Calculated properties

[rVV10] Sc₂InAlN₄ (space group C2/m): directionally averaged hole effective mass (harmonic mean) = 0.654 m₀
[DFT-r2SCAN] Ga2Se2Te (space group I41md), +1.5% biaxial strain in the (100) plane: static k value = 8.7
[HISS] In₄AlAsSb₄ (space group R3m): computed band gap = 0.40 eV
[PET-OMAD-S (machine-learned potential)] Mg₃Cd₄S₅Se₂ (space group R3m): bulk elastic modulus = 55 GPa
[DFT-r2SCAN] Fe₂Co (space group P-3m1), -1.5% biaxial strain in the (0001) plane: lattice parameter a = 3.949 angstrom, lattice constant c = 4.968 angstrom, mass density = 8.447 g/cc, mean nearest-neighbor separation = 2.425 angstrom, shortest Fe nearest-neighbour distance = 2.425 angstrom, longest Fe bond length in the first coordination shell = 2.487 angstrom
[DFT-r2SCAN] MgYSn₂ (space group P4/mmm): density of states within about 0.2 eV of the Fermi energy = 0.435 states/eV per atom, mean magnitude of the group velocity on the Fermi surface = 7.467 10⁵ m/s
[DFT (LDA)] CaMg₂Sb₂ (space group P-3m1): atomic volume = 26.8 Å³ per atom [lab value: volume 28.51 Å³/atom (diffraction)]
[rMS-RPBEl] TiCu (space group Pmma): density of states within about 0.2 eV of the Fermi energy = 0.791 states/eV per atom, mean magnitude of the group velocity on the Fermi surface = 2.771 10⁵ m/s, spin polarization around the Fermi energy = 15.72 %, maximum local spin moment = 0.639 μ_B